Calculated properties

Within rev-vdW-DF2, hcp ruthenium is found to have an elastic stiffness c33 of 668 GPa, an elastic stiffness c44 of 193 GPa and an elastic stiffness c66 of 200 GPa. In experiments on Ru (P63/mmc), the C33 is 624.2 GPa (hcp), the C44 is 180.6 GPa (hexagonal, single crystal, 298 K) and the C66 is 187.4 GPa (hexagonal, single crystal, 298 K).

Within MS2, CrBr3 (space group R-3) (remark: without LO-TO splitting) is found to have a highest-frequency Γ mode without LO–TO splitting of 311 cm^-1. Experimentally, CrBr3 (R-3) has a highest zone-centre phonon of 278 cm⁻¹ (rhombohedral BiI3 type, single crystal, Raman spectroscopy).

Ni3TeO6 (nickel orthotellurate) (space group #146) was studied in rev-vdW-DF2, where its enthalpy of formation equals -0.91 eV/atom. In the lab, it shows a formation enthalpy of -1265 kJ/mol (powder, 298 K, transpiration vapour pressure).

hexagonal iron germanide (space group #191) was studied in r²SCANh, where its spin magnetic moment of Fe equals 2.80 Bohr magnetons. In experiments on it, the ordered moment is 1.67 μB (hexagonal, for Fe, 4.2 K).

PrRu4P12 (praseodymium ruthenium phosphide) (space group #204) was studied in DFT (LDA), where its a equals 7.986 Å. In experiments on PrRu4P12 (Im-3), a = 8.052 Å (filled skutterudite).

rutile-type iron(II) fluoride was studied in r²SCAN0, where its isotropic shear modulus equals 36.7 GPa, its effective isotropic Young modulus Y equals 99.5 GPa, its polycrystalline Poisson's ratio ν equals 0.355, its elastic stiffness c11 equals 131 GPa, its elastic stiffness c12 equals 103 GPa and its elastic stiffness c13 equals 96.8 GPa. Measurements on FeF2 (P42/mnm) find a C11 of 121.1 GPa (298 K), a C12 of 92.75 GPa (298 K) and a C13 of 88.81 GPa (298 K).

Within PBE0, GdRh2Si2 (gadolinium rhodium silicide) (space group #139) is found to have an a of 4.038 Å and a lattice parameter c of 9.983 Å. Experimentally, GdRh2Si2 (I4/mmm) has a = 4.042, c = 9.986 Å (ThCr2Si2-type tetragonal, powder X-ray diffraction).

Within revPBE, Ru2MnGe (ruthenium manganese germanide) (space group #225) is found to have a spin magnetic moment of Mn of 3.08 Bohr magnetons. When it is measured, the ordered moment is 3.8 μB (for Mn, neutron diffraction).

kotoite-type nickel orthoborate was studied in BLYP, where its a equals 4.517 Å, its b-axis lattice constant equals 5.565 Å and its lattice parameter c equals 8.446 Å. As measured, it has a = 4.459, b = 5.396, c = 8.297 Å (diffraction, on the paper's own axes).

dhcp lanthanum (space group #194) was studied in r²SCAN+rVV10, where its isotropic shear modulus equals 13.4 GPa, its effective isotropic Young modulus Y equals 33.7 GPa, its polycrystalline Poisson's ratio ν equals 0.260, its elastic stiffness c11 equals 42.8 GPa, its elastic stiffness c12 equals 18.4 GPa and its elastic stiffness c13 equals 9.9 GPa. Measurements on it find a shear modulus of 14.9 GPa (dhcp), a Young's modulus of 36.6 GPa (298 K) and a Poisson's ratio of 0.288 (derived from other measured elastic data).

As2Cd4I3 (space group #205) was studied in optB86b-vdW, where its enthalpy of formation equals -0.34 eV/atom.

Within HSE06+D3, rhombohedral potassium iodate (space group #160) is found to have a theoretical min. direct gap of 3.60 eV. As measured, KIO3 (P1) has an optical gap of 4.02 eV (single crystal, 298 K, optical absorption edge).